Calculated properties

Task: estimate the PBE result for body-centered cubic Nb.
Answer: density of states within about 0.4 eV of the Fermi energy 1.393 states/eV per atom

Q: What does r2SCAN give for rock-salt NbC?
A: The density of states within about 0.4 eV of the Fermi energy is 0.340 states/eV per atom.

Q: What does r2SCAN give for NbMo3 intermetallic (Fm-3m)?
A: The density of states within about 0.4 eV of the Fermi energy is 0.492 states/eV per atom.

Q: What does PBE give for the vanadium molybdenum boride V2MoB6 (R-3m)?
A: The density of states within about 0.4 eV of the Fermi energy is 0.459 states/eV per atom.

Q: What does PBEsol give for L1₂-ordered Pt3Ag?
A: The density of states within about 0.4 eV of the Fermi energy is 0.870 states/eV per atom, the polycrystalline Young's modulus (Hill) is 203.5 GPa, the highest phonon frequency at q = 0 for the cell used in the calculation is 205.3 1/cm and the ΔH_mix from the Fm-3m end members Pt and Ag is 27.64 meV atom⁻¹.

Task: estimate the PBEsol result for BeZn2Cu3 intermetallic (P-3m1).
Answer: density of states within about 0.4 eV of the Fermi energy 0.248 states/eV per atom, highest phonon frequency at q = 0 for the cell used in the calculation 337.8 1/cm and excess enthalpy over a mechanical mixture of Pm-3m BeCu and Pm-3m ZnCu 50.18 meV atom⁻¹

Task: estimate the r²SCAN+rVV10 result for PdRh intermetallic (P4/mmm).
Answer: density of states within about 0.4 eV of the Fermi energy 1.596 states/eV per atom and ΔH_mix from the Fm-3m end members Pd and Rh 112.1 meV atom⁻¹

Q: What does PBEsol give for NbW intermetallic (P4/mmm) (3/3 superlattice)?
A: The density of states within about 0.4 eV of the Fermi energy is 0.628 states/eV per atom, the orientationally averaged unscreened plasma frequency is 7.145 eV, the basal-plane Drude plasma energy ħω_p is 7.587 eV, the unscreened plasma frequency along c is 6.168 eV, the mean ρ_0 × λ over crystal directions is 7.708 10⁻¹⁶ Ω m² and the (ρλ)_ab is 6.885 10⁻¹⁶ Ω m².

Q: What does r2SCAN give for cubic TiC?
A: The density of states within about 0.4 eV of the Fermi energy is 0.136 states/eV per atom.

Q: What does PBE give for the zirconium titanium nitride ZrTiN2 (P4/mmm) (1/1 superlattice)?
A: The density of states within about 0.4 eV of the Fermi energy is 0.434 states/eV per atom, the orientationally averaged unscreened plasma frequency is 7.561 eV, the basal-plane Drude plasma energy ħω_p is 7.554 eV, the unscreened plasma frequency along c is 7.573 eV, the mean ρ_0 × λ over crystal directions is 6.515 10⁻¹⁶ Ω m² and the (ρλ)_ab is 6.573 10⁻¹⁶ Ω m².

Q: What does r2SCAN give for LaYSn6 (Fm-3m)?
A: The density of states within about 0.4 eV of the Fermi energy is 0.506 states/eV per atom.

Q: What does r2SCAN give for B2 MgTl (Pm-3m)?
A: The density of states within about 0.4 eV of the Fermi energy is 0.357 states/eV per atom.

In the lab, Rh (Fm-3m) shows a shear modulus of 147.1 GPa (fcc), a Young's modulus of 378.93 GPa (A1), a C11 of 413 GPa (fcc, 300 K), a C12 of 193.5 GPa (single crystal, 300 K) and a C44 of 184 GPa (single crystal).
Task: estimate the PBEsol result for Rh (Fm-3m).
Answer: density of states within about 0.4 eV of the Fermi energy 1.357 states/eV per atom, Voigt–Reuss–Hill shear modulus 174.5 GPa, polycrystalline Young's modulus (Hill) 437.8 GPa, elastic stiffness c11 473.1 GPa, elastic stiffness c12 209.5 GPa and elastic stiffness c44 210.5 GPa

In experiments on AlRu (Pm-3m), the shear modulus is 106 GPa (polycrystal, experimental column of Table 8) and the Young's modulus is 267 GPa.
Q: What does PBEsol give for B2 AlRu (Pm-3m)?
A: The density of states within about 0.4 eV of the Fermi energy is 0.749 states/eV per atom, the Voigt–Reuss–Hill shear modulus is 114.7 GPa, the polycrystalline Young's modulus (Hill) is 293.3 GPa, the elastic stiffness c11 is 338.5 GPa, the elastic stiffness c12 is 161.7 GPa and the elastic stiffness c44 is 136.5 GPa.

Q: What does r2SCAN give for the titanium niobium boride TiNb2B6 (R-3m) (remark: doubtful)?
A: The density of states within about 0.4 eV of the Fermi energy is 0.237 states/eV per atom.

Q: What does LDA give for bcc Li (starting from the I-43d structure)?
A: The density of states within about 0.4 eV of the Fermi energy is 0.484 states/eV per atom.

Task: estimate the LDA result for TlCd intermetallic (P4/mmm).
Answer: density of states within about 0.4 eV of the Fermi energy 0.402 states/eV per atom

Task: estimate the PBEsol result for AlB2-type LuB2.
Answer: density of states within about 0.4 eV of the Fermi energy 0.274 states/eV per atom, Voigt–Reuss–Hill shear modulus 183.7 GPa, polycrystalline Young's modulus (Hill) 415.7 GPa, elastic stiffness c11 448.3 GPa, elastic stiffness c12 49.99 GPa and elastic stiffness c13 84.33 GPa

Q: What does PBEsol give for Fe (Fm-3m) (remark: doubtful)?
A: The density of states within about 0.4 eV of the Fermi energy is 1.647 states/eV per atom.

Task: estimate the rSCAN result for rock-salt LaSe (Fm-3m).
Answer: density of states within about 0.4 eV of the Fermi energy 0.565 states/eV per atom

Q: What does LDA give for the tantalum vanadium boride Ta2VB6 (R-3m)?
A: The density of states within about 0.4 eV of the Fermi energy is 0.390 states/eV per atom.

Q: What does r2SCAN give for Li2AlZn intermetallic (F-43m) (1/1 superlattice)?
A: The density of states within about 0.4 eV of the Fermi energy is 0.227 states/eV per atom, the Voigt–Reuss–Hill shear modulus is 41.94 GPa, the polycrystalline Young's modulus (Hill) is 98.00 GPa, the highest phonon frequency at q = 0 for the cell used in the calculation is 406.4 1/cm, the orientationally averaged unscreened plasma frequency is 7.250 eV and the mean ρ_0 × λ over crystal directions is 10.67 10⁻¹⁶ Ω m².

Measurements on TiN (Fm-3m) find a plasma energy of 7 eV.
Task: estimate the r2SCAN result for rock-salt TiN.
Answer: density of states within about 0.4 eV of the Fermi energy 0.407 states/eV per atom, orientationally averaged unscreened plasma frequency 7.869 eV and mean ρ_0 × λ over crystal directions 5.988 10⁻¹⁶ Ω m²

Task: estimate the WC result for face-centered cubic Au.
Answer: density of states within about 0.4 eV of the Fermi energy 0.305 states/eV per atom

Task: estimate the PBE result for α-MoB2 (P6/mmm).
Answer: density of states within about 0.4 eV of the Fermi energy 0.491 states/eV per atom

When MgB2 (P6/mmm) is measured, the shear modulus is 115.3 GPa (ceramic, resonant ultrasound spectroscopy) and the Young's modulus is 273.5 GPa (ceramic, resonant ultrasound spectroscopy).
Q: What does PBEsol give for AlB2-type MgB2 (P6/mmm)?
A: The density of states within about 0.4 eV of the Fermi energy is 0.233 states/eV per atom, the Voigt–Reuss–Hill shear modulus is 121.5 GPa, the polycrystalline Young's modulus (Hill) is 288.0 GPa, the elastic stiffness c11 is 443.5 GPa, the elastic stiffness c12 is 47.19 GPa and the elastic stiffness c13 is 44.95 GPa.

Q: What does PBEsol give for fcc La?
A: The density of states within about 0.4 eV of the Fermi energy is 1.622 states/eV per atom and the highest phonon frequency at q = 0 for the cell used in the calculation is 101.5 1/cm.

Q: What does PBEsol give for Y4SeS3 (Pm-3m)?
A: The density of states within about 0.4 eV of the Fermi energy is 0.427 states/eV per atom, the Voigt–Reuss–Hill shear modulus is 43.73 GPa, the polycrystalline Young's modulus (Hill) is 114.5 GPa, the highest phonon frequency at q = 0 for the cell used in the calculation is 280.9 1/cm, the excess enthalpy over a mechanical mixture of Fm-3m YS and Fm-3m YSe is 19.48 meV atom⁻¹ and the Poisson's ratio (Voigt–Reuss–Hill average) is 0.309.

Q: What does r2SCAN give for L12 Pd3Ag?
A: The density of states within about 0.4 eV of the Fermi energy is 0.841 states/eV per atom.

Experiment gives HfB2 (P6/mmm) a shear modulus of 236 GPa (hexagonal, average shear modulus) and a Young's modulus of 480 GPa (hexagonal).
Q: What does PBEsol give for AlB2-type HfB2 (P6/mmm)?
A: The density of states within about 0.4 eV of the Fermi energy is 0.088 states/eV per atom, the Voigt–Reuss–Hill shear modulus is 253.5 GPa, the polycrystalline Young's modulus (Hill) is 577.2 GPa, the elastic stiffness c11 is 622.8 GPa, the elastic stiffness c12 is 69.41 GPa and the elastic stiffness c13 is 136.3 GPa.

Q: What does MS2 give for the titanium niobium hydride Ti3NbH8 (Pm-3m)?
A: The density of states within about 0.4 eV of the Fermi energy is 0.454 states/eV per atom and the excess enthalpy over a mechanical mixture of Fm-3m TiH2 and Fm-3m NbH2 is 2.634 meV atom⁻¹.

Q: What does PBEsol give for the niobium molybdenum boride Nb2MoB6 (R-3m)?
A: The density of states within about 0.4 eV of the Fermi energy is 0.399 states/eV per atom, the Voigt–Reuss–Hill shear modulus is 197.1 GPa, the polycrystalline Young's modulus (Hill) is 486.3 GPa, the highest phonon frequency at q = 0 for the cell used in the calculation is 836.7 1/cm, the excess enthalpy over a mechanical mixture of P6/mmm NbB2 and P6/mmm MoB2 is 4.277 meV atom⁻¹ and the Poisson's ratio (Voigt–Reuss–Hill average) is 0.234.